CaAl2Si2 (P-3m1): calculated and measured properties

Lattice constant a. Calculations give 4.131 Å with PBEsol, 4.137 Å with r2SCAN and 4.158 Å with PBE. In the lab it is 4.13 Å (single crystal, single-crystal X-ray diffraction) and 4.137 Å (trigonal CaAl2Si2-type, 298 K, single crystal X-ray diffraction).

Melting point. Calculations give 1309 K with r2SCAN. In the lab it is 940 °C, or 1213 K (congruent, approximate).

Volume. Calculations give 20.61 Å³/atom with PBEsol, 20.09 Å³/atom with LDA, 20.59 Å³/atom with AM05, 21.1 Å³/atom with HSE06, 21.21 Å³/atom with PBE, 20.95 Å³/atom with SCAN, 21.24 Å³/atom with PET-OMat-S (machine-learned potential), 21.34 Å³/atom with SevenNet-0 (machine-learned potential), 20.61 Å³/atom with PET-OMAD-S (machine-learned potential), 21.07 Å³/atom with r2SCAN, 20.77 Å³/atom with WC, 20.97 Å³/atom with MACE-MPA-0 (machine-learned potential), 21.11 Å³/atom with optB88-vdW and 20.32 Å³/atom with PBEsol+D3. Experiment gives 21.11 Å³/atom (diffraction).